Hg₂BeSe₂Te [Imm2, no. 44] | PET-OMat-S (machine-learned potential) (remark: without LO-TO splitting) | highest zone-center phonon: 474 cm⁻¹
ZnAs [Pbca], -2.4% uniaxial strain along [010] | DFT-PBEsol | energy relative to the unstrained cell: 3.985 meV/atom | uniaxial stress, positive in tension: -2.786 GPa
Na₂RbSbO₄ [I4̄2m, no. 121] | MACE-MPA-0+D3(BJ) (machine-learned potential) | shear modulus (Hill average): 19.47 GPa | Young's modulus (Hill average): 50.88 GPa | elastic constant C11: 90.45 GPa | elastic constant C12: 30.58 GPa | elastic constant C13: 31.05 GPa | elastic constant C33: 47.81 GPa
Nb2PtAl3 [P63/mmc], on the lattice of Nb2NiAl3 | DFT-PBEsol | phonon-limited resistivity at 300 K: 13.8 μΩ cm
Mg2Hg2S3Se [P3m1], on the lattice of Mg2Cd2S3Se | PET-OMat-S (machine-learned potential) (remark: without LO-TO splitting) | highest zone-center phonon: 345 cm⁻¹
GaAl₂Co₂Si [Imma, no. 74] | DFT-PBEsol | magnetic moment: 0.02 μB per atom
GaPdRuHf [I4̄m2, no. 119] | rSCAN | formation energy: -0.72 eV per atom
Sr₅BaSi₂O₁₀ [Fmm2, no. 42], -3.6% biaxial strain in the (001) plane | DFT (r2SCAN) | static dielectric constant: 16.3
AlN (aluminum nitride) [P6₃/mmc, no. 194] | DFT (r2SCAN) | volume: 8.4 Å³ per atom; vs measured: AlN (P63mc): volume 10.43 Å³/atom (diffraction)
IrTa [Cmcm, no. 63] | rSCAN | density of states within about 0.2 eV of the Fermi level: 0.535 states/eV per atom | mean Fermi velocity: 3.958 10⁵ m/s | energy relative to the P4/mmm structure: -9.42 meV/atom
Nb2N [Pnnm] | r2SCAN+SOC | density of states within about 0.2 eV of the Fermi level: 0.454 states/eV per atom
Zn₄HgTe₅ [Imm2, no. 44] | PET-OMAD-S (machine-learned potential) | shear modulus (Hill average): 19.63 GPa | Young's modulus (Hill average): 51.65 GPa | Poisson's ratio (Hill average): 0.315 | longitudinal speed of sound in a polycrystal: 3.412 km/s | transverse speed of sound in a polycrystal: 1.772 km/s | elastic Debye temperature: 191.7 K
MoTa₄ [R3̄m, no. 166], +2.25% uniaxial strain along [11-20] | DFT-PBEsol | lowest optical phonon at the zone centre (negative if imaginary): 122.7 cm⁻¹
Cs4KNaAt6 [C2/m] | PET-MAD-S 1.6 (machine-learned potential) (remark: doubtful: it relaxed to a cell whose proportions differ from the given one's by over 8%) | bulk modulus: 10 GPa
CsPH2 [Imm2] | GW (G0W0@r2SCAN) | calculated smallest direct gap: 4.135 eV
Cd₂HgS₂Se [Imm2, no. 44] | MS-PBEl | electron effective mass: 0.07 electron masses
CoMnTiHf [P4mm, no. 99] | PET-OMat-S (machine-learned potential) | bulk modulus: 165 GPa
AgMgRbTe₂ [I4̄m2, no. 119] | mBEEF (remark: doubtful) | hole mass (harmonic mean over directions): 0.880 m_e
CuBiO₄ [Cmmm, no. 65], +1% biaxial strain in the (001) plane | HISS (remark: doubtful: it relaxed to a cell whose proportions differ from the given one's by over 8%) | calculated band gap: 0.00 eV
YLaO₄ [P1, no. 1], +4.5% biaxial strain in the (010) plane | DFT-PBEsol (remark: without LO-TO splitting) | highest zone-center phonon: 857 cm⁻¹
Ba₂GeO₄ (barium orthogermanate) [Fddd, no. 70] | DFT (r2SCAN) | volume: 18.5 Å³ per atom
Au₅ZrSb [P4/mmm, no. 123] | r2SCAN+SOC | density of states within about 0.2 eV of the Fermi level: 0.505 states/eV per atom
InGa2P3 [I-4m2] | CAM-B3LYP | calculated band gap: 4.79 eV
Ta₂CSe₂ [R3̄m, no. 166] | DFT (r2SCAN) (remark: doubtful: it includes the strain energy of another functional's geometry) | formation energy: -0.92 eV per atom
A15 Nb3Sn [Pm-3n] | WC | density of states within about 0.2 eV of the Fermi level: 1.528 states/eV per atom
SnCu₂GeO₆ [Pmm2, no. 25] | r2SCAN+D3(BJ) (remark: not the ground state) | lattice constant a: 3.040 Å | lattice constant c: 4.981 Å | density: 5.794 g/cm³ | mean distance to the nearest neighbour: 1.878 Å
PbSn₃Ge₈ [Cm, no. 8] | hybrid DFT (HSE06) | density of states within about 0.4 eV of the Fermi level: 0.061 states/eV per atom | energy of mixing from SnGe2 and PbGe2 in the Imma structure: 7.580 meV/atom
Cd₂SeTe [I4̄2d, no. 122] | DFT-PBEsol | elastic constant C33: 57.83 GPa | elastic constant C44: 21.21 GPa | Poisson's ratio (Hill average): 0.357 | longitudinal speed of sound in a polycrystal: 3.388 km/s | transverse speed of sound in a polycrystal: 1.596 km/s | elastic Debye temperature: 170.1 K
Zn₂Au₂LaBa [P3̄m1, no. 164] | optB88-vdW | formation energy: -0.69 eV per atom
Ge₄AsP₃Se₄ [P1, no. 1] | rVV10 | volume: 24.8 Å³ per atom
AlRu₂Sc₂ [Immm, no. 71], +1.6% biaxial strain in the (001) plane, other dimensions held | DFT (r2SCAN) | lowest optical phonon at the zone centre (negative if imaginary): 107.4 cm⁻¹
Al2TeSe4 [I4/m] | DFT (LDA) | lowest optical phonon at the zone centre (negative if imaginary): 96.41 cm⁻¹